DFT results

## AgSiAs in R3m
DFT (r2SCAN) results
CBM effective mass: 0.19 m_e

## YAlF6 in Fm-3m, -1.5% biaxial strain in the (001) plane
DFT (r2SCAN) results
density: 3.124 g/cm^3
average nearest-neighbor distance: 1.832 angstrom
shortest Al–X distance (X in the first shell): 1.779 angstrom
maximum first-shell Al–neighbour separation r$_{max}$: 1.812 angstrom
ε$_⊥$ (normal to the (001) plane): 0.287 %

## IST (In$_3$SbTe$_2$) in #164
DFT (r2SCAN) results
mean density of states in a window of roughly ±0.2 eV centred on E$_F$: 0.271 states/eV per atom
ħω_p (directional average): 5.610 eV
ħω_p,ab: 5.574 eV
free-carrier plasma energy in the c direction: 5.682 eV
direction-averaged ρλ: 18.55 10⁻¹⁶ Ω m²
product of resistivity and electron mean free path in the ab plane: 18.58 10⁻¹⁶ Ω m²

## Mg2Pb3 in R-3m
PET-OMat-S (machine-learned potential) results
remark: without LO-TO splitting
highest-frequency Γ mode without LO–TO splitting: 189 cm⁻¹

## BaCu$_3$O$_4$ in #65
DFT (r2SCAN) results
mean atomic volume: 15 Å³ per atom
lab value: volume = 14.97 Å³/atom (diffraction)

## CaIn2As2 in R-3m
PET-OMAD-S (machine-learned potential) results
elastic modulus C$_{44}$: 24.42 GPa
Poisson's ratio (Voigt–Reuss–Hill average): 0.257
longitudinal wave velocity of the polycrystalline aggregate: 4.046 km/s
v$_t$ (polycrystal): 2.315 km/s
Debye temperature from elastic constants: 257.5 K

## CdSn$_2$I$_6$ in #12, [100] axis strained uniaxially by -0.5%
rVV10 results
lowest optical-branch frequency at the BZ center (negative for an imaginary mode): 18.63 cm⁻¹

## Ca2SiO4 in Pbam
mBJ results
CBM effective mass: 0.72 m_e

## Ca$_3$Cu$_2$Zn$_2$P$_4$ in #164
DFT (r2SCAN) results
lowest optical-branch frequency at the BZ center (negative for an imaginary mode): 62.58 cm⁻¹

## RbC in #189
DFT (r2SCAN) results
static dielectric constant: 8

## Al3SbTe2 in Immm
DFT-PBEsol results
mean density of states in a window of roughly ±0.2 eV centred on E$_F$: 0.283 states/eV per atom
shear modulus (VRH average): 34.96 GPa
E$_{Hill}$: 88.75 GPa
Poisson's ratio (Voigt–Reuss–Hill average): 0.269
longitudinal wave velocity of the polycrystalline aggregate: 4.554 km/s
v$_t$ (polycrystal): 2.559 km/s

## FrRb$_2$TaO$_4$ in #121, biaxially strained by +2% in the (001) plane, cell otherwise fixed
hybrid DFT (HSE06) results
theoretical energy gap: 4.7 eV

## V2Al5Zn in Cmmm
DFT (r2SCAN) results
ΔE$_f$: -0.3 eV/atom

## Pd$_3$Ag in #139
DFT-PBEsol results
electrical resistivity at 300 K: 13 uOhm cm

## Mg$_4$HfSnO$_8$ in #216
MGGAC results
CBM effective mass: 0.37 m_e

## ordered Al$_{0.5}$Ga$_{1.5}$Se$_3$ in #1
DFT-PBEsol results
B$_0$: 32 GPa

## HfRuRhGa in #216, under biaxial strain of +4.5% in the (001) plane
SCAN results
mean density of states in a window of roughly ±0.2 eV centred on E$_F$: 0.145 states/eV per atom
energy relative to the unstrained structure: 72.29 meV atom⁻¹
average in-plane stress (tensile positive): 16.40 GPa

## Li$_2$BaGeSe$_2$S$_2$ in #42
G0W0+BSE results
BSE refractive index at 589 nm: 2.371

## BaMgAu2Ga2 in P-3m1
DFT (r2SCAN) results
remark: doubtful
free-carrier plasma energy in the c direction: 0.962 eV
ρ$_0$ × λ (∥ c): 294.0 10⁻¹⁶ Ω m²

## La$_2$CuZn in #25
DFT-PBEsol results
mean density of states in a window of roughly ±0.2 eV centred on E$_F$: 0.761 states/eV per atom
avg. Fermi velocity v$_F$: 3.674 10⁵ m/s
shear modulus (VRH average): 23.54 GPa
E$_{Hill}$: 60.76 GPa
ħω_p (directional average): 3.962 eV
direction-averaged ρλ: 14.87 10⁻¹⁶ Ω m²

## BaCaCu$_2$P$_2$ in #164
hybrid DFT (HSE06) results
mean atomic volume: 21 Å³ per atom

## Be$_3$ZnSeTe$_3$ in #6
hybrid DFT (HSE06) results
theoretical energy gap: 2.3 eV

## BaNbSbO$_6$ in #8
r2SCAN+D3(BJ) results
highest zone-center phonon frequency of the computed cell: 841.4 cm⁻¹
energy of mixing ΔE$_{mix}$ (reference states: BaNb$_2$O$_6$ and BaSb$_2$O$_6$, both in space group C2/m): 22.29 meV atom⁻¹

## Ca$_2$Pt$_3$Zn in #166
r2SCAN+SOC results
theoretical energy gap: 0.0 eV

## Y3ScO6 in R-3, +2% uniaxial strain along [11-20], other dimensions held
MACE-MPA-0 (machine-learned potential) results
energy relative to the unstrained structure: 4.222 meV atom⁻¹
axial stress under uniaxial loading (tensile positive): 4.614 GPa

## Au$_3$Ge in #221
hybrid DFT (HSE06) results
remark: without LO-TO splitting
highest-frequency Γ mode without LO–TO splitting: 121 cm⁻¹

## Cs$_2$SiP$_2$ in #72
DFT (r2SCAN) results
static dielectric constant: 9

## NbPt$_2$ in #227
optB86b-vdW results
ΔE$_f$: -0.3 eV/atom

## RuIr3 in Fmmm
DFT (LDA) results
mean density of states in a window of roughly ±0.4 eV centred on E$_F$: 0.924 states/eV per atom

## AgAlTe2 in I-42d
PET-OMAD-S (machine-learned potential) results
shear modulus (VRH average): 16.34 GPa
E$_{Hill}$: 43.96 GPa
elastic modulus C$_{11}$: 62.80 GPa
elastic modulus C$_{12}$: 40.75 GPa
elastic modulus C$_{13}$: 40.59 GPa
elastic modulus C$_{33}$: 58.30 GPa

## WNbFe in Imma
PET-OMat-S (machine-learned potential) results
lowest optical-branch frequency at the BZ center (negative for an imaginary mode): -44.38 cm⁻¹

## Ca$_3$SbBrCl$_2$ in #123
rVV10 results
mean atomic volume: 31 Å³ per atom